Benchmark for Ba3B2Ti3O12 (P-62m)

Lattice constant a. Calculations give 8.799 Å with r2SCAN meta-GGA. Experiment gives 8.738 Å (diffraction).

Lattice constant c. Calculations give 3.814 Å with r2SCAN meta-GGA. Measurements give 3.942 Å (diffraction).

Volume. Calculations give 12.68 Å³/atom with r2SCAN+rVV10, 12.69 Å³/atom with HSE06 hybrid DFT, 12.96 Å³/atom with PET-OMat-S+D3(BJ) (machine-learned potential), 12.79 Å³/atom with r2SCAN meta-GGA, 12.69 Å³/atom with r2SCANh, 13.07 Å³/atom with GGA-PBE, 12.6 Å³/atom with GGA-PBEsol, 12.7 Å³/atom with r2SCAN+D3(BJ)-ATM and 13.18 Å³/atom with SevenNet-0 (machine-learned potential). Measurements give 13.03 Å³/atom (diffraction).